Calculated properties

Formula	Space group	measured	Theory	Result
ZrO(SO4) (zirconyl sulfate)	I-4m2	-	HSE06	calculated least direct gap 5.31 eV
K4HI3	R3m	-	r2SCAN	calculated least direct gap 3.86 eV
LiAgNb2O6	Cc	-	HSE06	calculated least direct gap 3.28 eV
YSn2TaO6	Fm-3m	-	HSE06	calculated least direct gap 2.64 eV
ScOI (scandium oxyiodide)	Pmmn	-	HSE06	calculated least direct gap 3.37 eV
MoO2Cl2	Pna21	-	HSE06	calculated least direct gap 3.60 eV
HgMoO4 (mercury(II) molybdate)	C2/c	-	HSE06	calculated least direct gap 3.84 eV; calculated band gap with spin-orbit coupling 3.53 eV
KIO3 (potassium iodate)	Cm	KIO3 (P1): optical gap 4.02 eV (single crystal, 298 K, optical absorption edge)	HSE06	calculated least direct gap 3.95 eV; calculated band gap with spin-orbit coupling 3.77 eV
BiInSe3	R3m	-	HSE06	calculated least direct gap 1.42 eV
BaNb2O6 (barium metaniobate)	P4	BaNb2O6 (C2221): band gap 3.84 eV (powder, diffuse reflectance)	HSE06	calculated least direct gap 4.09 eV
CsCdScSe3	Cmcm	-	HSE06	calculated least direct gap 2.69 eV
BiLi5Se4	Immm	-	HSE06	calculated least direct gap 2.29 eV
RbTlO2	R-3m	-	HSE06	calculated least direct gap 2.16 eV
AsPSe3	R3m	-	HSE06	calculated least direct gap 0.78 eV
W2B2Se5S	P3m1	-	HSE06	calculated least direct gap 2.19 eV
SnGeTe2	Cm	-	HSE06	calculated least direct gap 0.68 eV
BC6N	P2221	-	HSE06	calculated least direct gap 4.39 eV
Bi2YLi3	Pmn21	-	HSE06	calculated least direct gap 0.92 eV
Ga2ScCl4F	P4/mmm	-	HSE06	calculated least direct gap 3.38 eV
LaTaON2	Pm	LaTaON2 (alloy, Imma): band gap 2.0 eV (optical measurement)	r2SCAN	calculated least direct gap 1.88 eV
LaBa2N2Cl	Pc	-	HSE06	calculated least direct gap 2.00 eV
FeRbSe2	C2/c	-	HSE06	calculated least direct gap 2.31 eV
CdBaSbH	P3m1	-	HSE06	calculated least direct gap 1.73 eV
cubic calcium hexafluorozirconate	Fm-3m	-	HSE06	calculated least direct gap 9.28 eV
Bi2PbPo2Te2	R-3m	-	HSE06	calculated least direct gap 0.57 eV
IrIBr2	C2/m	-	HSE06	calculated least direct gap 2.36 eV
arsenopyrite-type FeAsTe	-	-	r2SCAN	calculated least direct gap 0.93 eV
ScSbCl6	R3	-	HSE06	calculated least direct gap 4.38 eV
Li3AlF6 (lithium hexafluoroaluminate)	R3	-	HSE06	calculated least direct gap 10.98 eV
Rb4P21I	Cmcm	-	HSE06	calculated least direct gap 1.99 eV
Mg2RbCsH6	Fm-3m	-	r2SCAN	calculated least direct gap 3.11 eV
Zn4TeS3	P-43m	-	HSE06	calculated least direct gap 2.29 eV